Computed values

1. rutile SnO2(100) surface (P42/mnm, no. 136), 7.1 Å thick film: HSEsol calculated smallest direct gap 3.306 eV; vs observed: bulk SnO2 (rutile, P42/mnm): band gap = 3.8 eV (powder, UV-vis-NIR diffuse reflectance)
2. Sb2SeTe2 (R-3m, no. 166), isolated sheet, 2 layers thick: DFT (LDA) calculated smallest direct gap 0.530 eV; vs observed: bulk Sb2SeTe2 (alloy, R-3m): band gap = 0.38 eV (4.2 K, infrared transmission)
3. ordered Ga0.75Al0.25N(11-20) surface (P3m1, no. 156), 6.4 Å thick film: DFT-PBEsol calculated smallest direct gap 1.987 eV; vs observed: Ga0.75Al0.25N (alloy, P63mc): band gap = 3.95 eV (film, 106 nm, 300 K, spectroscopic ellipsometry)
4. SnCdAs2(11-20) surface (R-3m, no. 166), 4.0 Å thick film: DFT-r2SCAN calculated smallest direct gap 1.719 eV; vs observed: bulk SnCdAs2 (I-42d): band gap = 0.26 eV
5. AlCuTe2(11-20) surface (R-3m, no. 166), 8.0 Å thick film: DFT-PBE calculated smallest direct gap 1.976 eV; vs observed: bulk AlCuTe2 (chalcopyrite, I-42d): band gap = 2.06 eV (300 K)
6. tetragonal HfO2: HSE06@PBE calculated smallest direct gap 6.510 eV; vs observed: HfO2 (phase not stated): smallest direct gap = 5.9 eV
7. TiO2-II (Pbcn, no. 60): HSEsol calculated smallest direct gap 4.149 eV; vs observed: TiO2 (anatase, I41/amd): smallest direct gap = 3.98 eV (experiment quoted from earlier work)
8. rosiaite-type SrSb2O6: DFT-PBE calculated smallest direct gap 3.098 eV
9. TaAlO4 (C2/m, no. 12): HSE06@PBE calculated smallest direct gap 6.233 eV
10. Sb2Se3 (Pnma), sheet, 3 layers: DFT (LDA) calculated smallest direct gap 0.828 eV; vs observed: bulk Sb2Se3 (orthorhombic, Pnma): smallest direct gap = 1.17 eV (298 K)
11. ordered Cs0.5Rb0.5I, film with its surfaces parallel to the (11-20) planes, approx. thickness: 11 Å, orientation: {110} (parent cubic basis), substitution: Tl for outermost Rb: DFT-HSE06 calculated smallest direct gap 4.341 eV
12. 4H-SnS2 (P63mc): PBE+D3(BJ) calculated smallest direct gap 1.433 eV; vs observed: SnS2 (P-3m1): smallest direct gap = 2.88 eV (optical measurement)